Compound & Space group & Case & Functional & Atomic volume [Å³/atom] & experiment \\
\hline
TaCo2Ni & No. 123 & - & DFT-r2SCAN & 11.8 & - \\
NiAg8 & I4/mmm & - & DFT-r2SCAN & 16.5 & - \\
MoSe3 (molybdenum triselenide) & No. 14 & - & DFT-r2SCAN & 22.8 & - \\
RbAgI2O6 & No. 6 & - & DFT-r2SCAN & 18.5 & - \\
CsRb3TeSe & No. 24 & - & N12 & 49.4 & - \\
W2RuNi & Pmm2 & +2% uniaxial strain along [001] & AM05 & 13.9 & - \\
Y3Tl3ZrTe8 & No. 166 & - & DFT-PBEsol & 34.0 & - \\
Ga6N2P3As & No. 156 & under biaxial strain of +2% in the (0001) plane & DFT-HSE06 & 18.2 & - \\
Si3Sn & No. 12 & - & DFT-r2SCAN & 23.4 & - \\
MoN2 & P-6m2 & at 16 GPa & DFT-r2SCAN & 9.1 & - \\
Ta2O5 (tantalum(V) oxide) & No. 65 & external pressure of 3 GPa & PET-OMAD-S (machine-learned potential) & 13.6 & Ta2O5 (Pmmm) at ambient pressure: volume = 12.73 Å³/atom (diffraction) \\
wurtzite MgSe & P63mc & -3% biaxial strain in the (10-10) plane & PBEsol+D3(BJ)+SOC & 24.7 & - \\
ZrZn & Pm-3m & - & DFT-r2SCAN & 18.3 & volume = 18.56 Å³/atom (diffraction) \\
4H-SnS2 & P63mc & +2% biaxial strain in the (0001) plane & PET-MAD-S 1.6+D3(BJ) (machine-learned potential) & 23.5 & - \\
SbCl2Br & No. 1 & - & rVV10 & 32.5 & - \\
Ir2TiGa & No. 225 & - & DFT-r2SCAN & 14.4 & - \\
Hf2CuIr & No. 225 & - & DFT-PBEsol & 16.8 & - \\
NbNi2 & No. 63 & - & SevenNet-0 (machine-learned potential) & 13.1 & - \\
LiCuGa2Se4 & No. 121 & - & DFT-HSE06 & 22.5 & - \\
Ba2ScAsS6 & No. 225 & - & DFT-PBEsol & 23.0 & - \\
VCr3B2 & No. 42 & - & PET-OMat-S (machine-learned potential) & 9.7 & - \\
TaSi2C3 & No. 44 & - & DFT-r2SCAN & 11.5 & - \\
CaZn2H3O3F3 & No. 8 & - & DFT-r2SCAN & 11.0 & - \\
NbCuZn & No. 63 & - & DFT-r2SCAN & 14.4 & - \\